Computed values

Task: estimate the r2SCAN result for La2NiO4 [I4/mmm] (+4.5% uniaxial strain along [001]) (remark: not the ground state).
Answer: volume 13.7 Å³/atom
In experiments on unstrained La2NiO4 (I4/mmm), the volume is 13.61 Å³/atom (diffraction).

Task: estimate the MN15 result for In3PAs2 [I-4m2].
Answer: volume 26.8 Å³/atom

Q: What does PET-OMAD-S (machine-learned potential) give for RuZr5N5 [C2/m]?
A: The volume is 12.4 Å³/atom.

Q: What does PBEsol give for CrHf2N4Ti [Pmm2] ((100) plane strained biaxially by -0.8%)?
A: The volume is 10.2 Å³/atom.

Q: What does r2SCAN give for N6ScTi5 [C2/m] (at 2 GPa)?
A: The volume is 9.7 Å³/atom.

Q: What does vdW-DF-C09 give for SnGeBi4Te8 [Cm]?
A: The volume is 32.6 Å³/atom.

Task: estimate the PBEsol result for CoFe3N4 [P-43m] ((001) plane strained biaxially by +1.5%).
Answer: volume 9.3 Å³/atom

Task: estimate the PET-OMat-S (machine-learned potential) result for CoMo2Ru7 [P3m1].
Answer: volume 13.9 Å³/atom

Task: estimate the HSE06+D3 result for C18H8N4O2 [C2/m] (at 6 GPa).
Answer: volume 8.1 Å³/atom
Experimentally, C18H8N4O2 (C2/m) at ambient pressure has a volume of 10.04 Å³/atom (296 K, diffraction).

Task: estimate the HSE06 result for Cd2N3Ta [C2/m] (+1.6% uniaxial deformation along [100]).
Answer: volume 12.6 Å³/atom

Q: What does HSE06 give for BaGeNa2SSe3 [Cm]?
A: The volume is 27.4 Å³/atom.

Q: What does r2SCAN give for Pb4SrTe5 [R-3m]?
A: The volume is 35.6 Å³/atom.